rhombohedral InScN2 [R-3m, no. 166], (11-20) slab, 6.5 Å film
functional: PBE
electron affinity χ: 3.94 eV

MgSnN2 [P3m1], (11-20) surface, 3.5 Å film
functional: HSE03
calculated smallest valence-to-conduction band gap at the same k-point: 2.185 eV
measured: bulk MgSnN2 (alloy, Fm-3m): band gap 2.3 eV

AuFeSe2 [R3m], (11-20) surface, 4.1 Å film
functional: PBE
surface energy: 0.14 J m⁻²

WNi [P4/mmm]
functional: PBE
remark: doubtful: it includes the strain energy of another functional's geometry
heat of formation: 0.08 eV per atom

rhombohedral HfSiC2 [R3m, no. 160], (11-20) slab, 5.0 Å film
functional: PBE
mean distance to the closest neighbouring atom: 1.934 angstrom
z_max − z_min of the slab's atomic positions: 3.568 angstrom
closest atom–atom distance: 1.815 angstrom

monoclinic Co4SrBa3O12 [Pm, no. 6], Fe dopant on a Co site (FeCo) (site 1 of 4), 25% Fe
functional: r2SCAN
density of states within about 0.4 eV of the Fermi energy: 0.264 states/eV per atom
spin polarisation near the Fermi level: -85.16 %
net spin magnetization integrated over the cell: 5 Bohr magnetons
maximum spin magnetic moment on a single atom: 2.131 Bohr magnetons

orthorhombic NbTa2C3 [Immm, no. 71], (010) slab, 4.5 Å film
functional: PBE
mean distance to the closest neighbouring atom: 2.153 angstrom
z_max − z_min of the slab's atomic positions: 2.298 angstrom
closest atom–atom distance: 2.136 angstrom

rhombohedral W3Ta [R-3m, no. 166]
functional: PBE
K_0: 276 GPa

1T-PtSe2 [P-3m1], under -1.5% of biaxial strain in the (0001) plane
functional: GFN1-xTB (tight binding)
density of states within about 0.4 eV of the Fermi energy: 0.434 states/eV per atom

cubic PbGe [F-43m, no. 216], (110) slab, 6.8 Å film
functional: PBE
density of states within about 0.2 eV of the Fermi energy: 0.439 states/eV per atom

orthorhombic SnHfO4 [Cmmm, no. 65], (100) slab, 6.8 Å film
functional: PBE
surface energy: 0.75 J m⁻²

orthorhombic LiBC5 [Amm2, no. 38], neutral B self-interstitial (B_i), 28-atom cell, from the pure elements
functional: PBEsol
remark: doubtful: it includes the strain energy of another functional's geometry
energy of formation: 3.74 eV

3R-WS2 [R3m], sheet, 1 layer
functional: r2SCAN+rVV10
remark: doubtful: it includes the strain energy of another functional's geometry
heat of formation: -0.91 eV per atom

cubic PtNi3Y4Sb4 [P-43m, no. 215]
functional: SevenNet-l3i5 (machine-learned potential)
heat of formation: -1.00 eV per atom

CdZnTe2 [P-4m2], Sb substituting for Cd, 1 in 8
functional: PBE
remark: doubtful
net spin magnetization integrated over the cell: 0.250 Bohr magnetons
maximum spin magnetic moment on a single atom: 0.068 Bohr magnetons

wurtzite indium(III) arsenide, (11-20) slab, 4.3 Å film
functional: HSEsol
electron affinity χ: 3.37 eV
measured: InAs (zincblende, F-43m): electron affinity 4.9 eV (298 K)